First-principles data

We ran PET-OMAD-S (machine-learned potential) on Li3Sb (Fm-3m) and found that its bulk modulus is 33 GPa.
When AlBN2 (R3m) (+3% biaxial strain in the (0001) plane) is calculated with DFT-PBEsol, the bulk modulus is 209 GPa.
Measurements on Sn (diamond cubic (alpha), Fd-3m) at ambient pressure find a bulk modulus of 43 GPa. When alpha-Sn (Fd-3m) (at 4 GPa) is calculated with DFT-PBEsol, the bulk modulus is 61 GPa.
We ran DFT-PBE on LiHF2 (R-3m) and found that its bulk modulus is 47 GPa.
When ZrWAlC (P-6m2) is calculated with DFT-PBEsol, the bulk modulus is 174 GPa.
We ran DFT-PBEsol on InAlP2 (P-4m2) and found that its bulk modulus is 76 GPa.
When tetragonal PdO is calculated with PET-OMAD-S (machine-learned potential), the bulk modulus is 167 GPa.
Measurements on NbSi2 (P6422) find a bulk modulus of 191.5 GPa (single crystal, resonant ultrasound spectroscopy). When C40 NbSi2 (P6422) is calculated with PET-OMAD-S (machine-learned potential), the bulk modulus is 161 GPa.
When Zn2HgSSe2 (I-4m2) is calculated with PET-OMat-S (machine-learned potential), the bulk modulus is 54 GPa.
Experimentally, TiNiSn (F-43m) has a bulk modulus of 124.9 GPa. When half-Heusler TiNiSn (F-43m) is calculated with DFT-PBEsol, the bulk modulus is 138 GPa.
As measured, NiAl (Pm-3m) has a bulk modulus of 166 GPa. When B2 NiAl is calculated with DFT-PBEsol, the bulk modulus is 174 GPa.
We ran DFT-PBE on ZnIn2 (Fm-3m) and found that its bulk modulus is 44 GPa.
We ran PET-OMAD-S (machine-learned potential) on CdGeN2 (R3m) and found that its bulk modulus is 127 GPa.
When TiWN (P3m1) is calculated with DFT-PBEsol, the bulk modulus is 273 GPa.
When InGaN2 (R3m) (-0.5% uniaxial strain along [0001]) is calculated with DFT-PBEsol, the bulk modulus is 157 GPa.
We ran DFT-PBEsol on TaNbMo2 (Fm-3m) and found that its bulk modulus is 241 GPa.
As measured, CdTe (zincblende, F-43m) has a bulk modulus of 42 GPa (powder, high-pressure XRD). We ran DFT-PBEsol on zinc-blende CdTe (+1% biaxial strain in the (001) plane) and found that its bulk modulus is 40 GPa.
As measured, LiF (Fm-3m) has a bulk modulus of 67.1 GPa (rocksalt, 293 K). When LiF (Fm-3m) is calculated with DFT-PBE, the bulk modulus is 67 GPa.
We ran r2SCAN+rVV10 on KTaS3 (Pm-3m) and found that its bulk modulus is 92 GPa.
When In3GaP4 (P-4m2) is calculated with DFT-PBEsol, the bulk modulus is 70 GPa.
We ran PET-OMAD-S (machine-learned potential) on ZrScNi4Si4 (Cmmm) and found that its bulk modulus is 159 GPa.
When TiWMoNi (F-43m) is calculated with DFT-r2SCAN, the bulk modulus is 227 GPa.
When BeZnS2 (P3m1) is calculated with PET-OMAD-S (machine-learned potential), the bulk modulus is 85 GPa.
When HfMoC (P3m1) is calculated with DFT-r2SCAN, the bulk modulus is 222 GPa.
When AlB2P2As (I-4m2) is calculated with DFT-PBEsol, the bulk modulus is 124 GPa.
We ran DFT (LDA) on SrLa3 (Pm-3m) and found that its bulk modulus is 26 GPa.
When LiGaSb (P63/mmc) is calculated with DFT-PBEsol, the bulk modulus is 47 GPa.
As measured, AgGaO2 (delafossite, R-3m) has a bulk modulus of 172 GPa (powder, high-pressure X-ray diffraction). We ran DFT-PBEsol on 2H-AgGaO2 and found that its bulk modulus is 156 GPa.
When TaNb2C3 (P-3m1) is calculated with PET-MAD-S 1.6 (machine-learned potential), the bulk modulus is 238 GPa.
When L12 Pt3Sn (at 9 GPa) is calculated with DFT-PBEsol, the bulk modulus is 278 GPa.
When AlN (hexagonal, P63mc) is measured, the bulk modulus is 207.9 GPa. When cubic AlN (F-43m) is calculated with DFT-PBEsol, the bulk modulus is 202 GPa.
Experimentally, unstrained BN (c-BN, F-43m) has a bulk modulus of 398.6 GPa. When BN (F-43m) (-3% biaxial strain in the (001) plane) is calculated with DFT-PBEsol, the bulk modulus is 456 GPa.